Calculated properties

1. BiLiTeO6 [No. 74], +1% biaxial strain in the (001) plane: PBEsol (remark: doubtful: the gap is so narrow that the bands may be inverted) hole effective mass (harmonic mean over directions) 2.469 m_0
2. AlYO3 [No. 74]: PBEsol calculated min. direct gap 4.369 eV
3. ordered Ga0.5Al1.5S3 [No. 146]: PBE bulk modulus 93 GPa
4. Ge3N4 [I-43d]: PBEsol cell volume per atom 11 Å3/atom
5. ordered W0.75Mo0.25S0.25Se1.75 [No. 156], -1% biaxial strain in the (0001) plane: GFN1-xTB (tight binding) (remark: doubtful: it relaxed to a cell whose proportions differ from the given one's by over 8%) cell volume per atom 18 Å3/atom
6. InTe, two-dimensional (2D) nanosheet, +2% biaxial strain in its plane: HSE03 electron affinity (EA) 4.2 eV
7. TiNbO4 [No. 65]: PBE+U electronic density of states near the Fermi level (within about 0.2 eV) 0.483 states/eV per atom
8. WCrB2 [No. 38], +1.2% biaxial strain in the (100) plane: PBE calculated electronic band gap 0.0 eV
9. ordered Mg0.5Zn0.5O [No. 156]: PBE lowest ω_opt(Γ) (< 0 if imaginary) 129.7 1/cm, ⟨ε_∞⟩ 3.765, orientationally averaged refractive index in the long-wavelength limit 1.940
10. TaSe4 [P4/mcc]: PET-OMAD-S (machine-learned potential) cell volume per atom 22 Å3/atom
11. Zr2LaNaO6 [No. 44], +2.4% biaxial strain in the (001) plane: SevenNet-0 (machine-learned potential) lowest ω_opt(Γ) (< 0 if imaginary) -41.29 1/cm
12. AlGa4InSb6 [No. 146]: PET-OMat-S+D3(BJ) (machine-learned potential) E_form -0.1 eV per atom
13. Au5Sb [No. 155], -1.6% biaxial strain in the (0001) plane: LAK electronic density of states near the Fermi level (within about 0.2 eV) 0.329 states/eV per atom
14. AlGa6N7 [No. 12], +1% biaxial strain in the (100) plane: PBE average electron effective mass 0.24 m_0
15. SnCdO3 [No. 12], +2.4% biaxial strain in the (100) plane, other dimensions held: HSE06@PBE calculated min. direct gap 2.230 eV [expt.: unstrained SnCdO3 (Pnma): band gap 3.0 eV (powder)]
16. WVO5 [No. 107]: r²SCAN total density of states (TDOS) at E_F 0.269 states/eV per atom, degree of spin polarisation around E_F 83.97 %
17. ordered Ta0.5Nb0.5InSe2 [No. 187]: PBEsol unit-cell parameter a 3.392 Å, unit-cell parameter c 36.87 Å, density ρ 7.406 g/cm3, mean nearest-neighbour distance 2.662 Å, minimum distance from In to its nearest neighbors 2.922 Å, longest In bond length in the first coordination shell 2.961 Å
18. AlPO4 [I-4]: PBEsol hole effective mass (harmonic mean over directions) 3.889 m_0
19. TaTi3Si4 [Pmmm], +3% uniaxial strain along [100]: revPBE+SOC electronic density of states near the Fermi level (within about 0.2 eV) 0.605 states/eV per atom
20. CoAuSn8 [C222]: PBEsol electronic density of states near the Fermi level (within about 0.2 eV) 0.384 states/eV per atom, Hill shear modulus 32.16 GPa, Hill-averaged Young's modulus 83.32 GPa
21. Cd2PbS3 [No. 9], Cc order: MACE-MPA-0 (machine-learned potential) cell volume per atom 29 Å3/atom
22. BaSrZr2O6 [Fm-3m]: rigid-ion Morse (force field) lowest ω_opt(Γ) (< 0 if imaginary) -67.96 1/cm
23. ordered W0.5Mo0.5 [No. 166]: PBEsol E_form 0.4 eV per atom
24. CuAu-ordered In0.5Ga0.5Sb [No. 115]: PBEsol+D3(BJ) cell volume per atom 30 Å3/atom
25. RuCo5 [P-3m1], -2.4% biaxial strain in the (0001) plane: SevenNet-l3i5 (machine-learned potential) strain energy E_s 18.78 meV per atom, direction-averaged in-plane stress σ_ip (positive for tension) -10.79 GPa
26. Na2O [Fm-3m]: LDA cell volume per atom 13 Å3/atom [expt.: volume 14.25 Å³/atom (diffraction)]
27. GaIn2As2Sb [No. 44]: SCAN cell volume per atom 28 Å3/atom
28. VCuLa4O8 [No. 65]: PBE+U largest single-site spin moment (m_max) 1.810 μB
29. MoP [No. 194], started as P63/mmc: PET-MAD-S 1.6 (machine-learned potential) E_form -0.7 eV per atom
30. Fe2RuScO6 [No. 146]: PET-OMat-S (machine-learned potential) cell volume per atom 11 Å3/atom
31. AlAuSe2 [No. 31], +2.4% uniaxial strain along [100]: PET-OMat-S+D3(BJ) (machine-learned potential) strain energy E_s 2.988 meV per atom, σ (uniaxial, tension positive) 1.796 GPa
32. ordered BaZr0.5Ti0.5O3 [No. 225]: SevenNet-0+D3(BJ) (machine-learned potential) total energy with respect to the P4/mmm structure -13.20 meV per atom